Within r2SCAN+U, maricite-type AgMnVO₄ is found to have a calculated electronic band gap of 2.20 eV.

Within G0W0 with spin-orbit coupling, Sn₇GeO₁₆ (Immm, no. 71) is found to have a calculated electronic band gap of 3.33 eV.

Within G0W0 with spin-orbit coupling, Sb2TeSe2 (R-3m) is found to have a calculated electronic band gap of 0.40 eV.

Within HSE06, samarium scandate (SmScO₃) (Ibca, no. 73) (remark: 4f levels left out) is found to have a calculated electronic band gap of 5.14 eV. When SmScO3 (Pnma) is measured, the optical gap is 5.55 eV (from extrapolating the direct absorption edge, at an unstated temperature, by spectroscopic ellipsometry, on a film).

Within HSE06, NdBrF₂ (R-3m, no. 166) (remark: 4f levels left out) is found to have a calculated electronic band gap of 6.24 eV.

NaLa₂₀Ag₃S₃₂ (I-4, no. 82) was studied in r2SCANh, where its calculated electronic band gap equals 2.53 eV.

BaHoAgS₃ (C2/m, no. 12) was studied in HSE06+D3 (remark: 4f levels left out), where its calculated electronic band gap equals 1.69 eV.

Within PBE0, Zr7Ti(P2O7)8 (P-1) is found to have a calculated electronic band gap of 5.70 eV.

Sr₂Sc₂O₅ (C2/m, no. 12) was studied in HSE06, where its calculated electronic band gap equals 5.26 eV.

In15RhGe16Te48 (P312) was studied in HSE06, where its calculated electronic band gap equals 1.05 eV.

tetragonal lanthanum vanadate (I4₁/amd, no. 141) was studied in r2SCAN, where its calculated electronic band gap equals 3.45 eV. Experimentally, LaVO4 (P21/c) has an optical gap of 3.4 eV (roughly, from a Tauc plot that assumes an indirect gap, at room temperature, by diffuse reflectance, on a polycrystal).

CaPt₃O₆ (Cmmm, no. 65) was studied in DD-r2SCANH with spin-orbit coupling, where its calculated electronic band gap equals 0.80 eV.